First-principles data

crystal	space group	theory	remark	result	experiment
baddeleyite-type tantalum oxynitride	-	r²SCANh	-	theoretical minimum direct band gap 3.30 eV; theoretical band-gap energy (incl. SOC) 3.06 eV; ρ 11.02 g cm⁻³; ΔE vs. competing phases -55 meV per atom	smallest direct gap = 2.67 eV (powder, optical), band gap = 2.5 eV
diarsenic pentoxide	C2/c, no. 15	DFT-HSE06	-	theoretical minimum direct band gap 4.42 eV; ρ 4.45 g cm⁻³; ΔE vs. competing phases 82 meV per atom	As2O5 (phase not stated): density = 4.32 g/cm³ (described as amorphous powder)
Ho1 Se2 Tl1	R-3m, no. 166	DFT-HSE06	4f levels left out	theoretical minimum direct band gap 2.52 eV; theoretical band-gap energy (incl. SOC) 1.57 eV	-
olivine-type LiNiAsO4	-	r²SCAN+U	-	theoretical minimum direct band gap 3.88 eV	-